Benchmark for C8H10BrNO (P-1)

Volume
- calculated, HSE06+D3: 9.801 Å³/atom
- calculated, r2SCAN+D3(BJ): 9.524 Å³/atom
- calculated, rVV10: 9.631 Å³/atom
- calculated, r2SCAN+rVV10: 9.44 Å³/atom
- calculated, r2SCAN+D3(BJ)-ATM: 9.606 Å³/atom
- calculated, SevenNet-0+D3(BJ) (machine-learned potential): 9.41 Å³/atom
- lab: 10.09 Å³/atom (295 K, diffraction)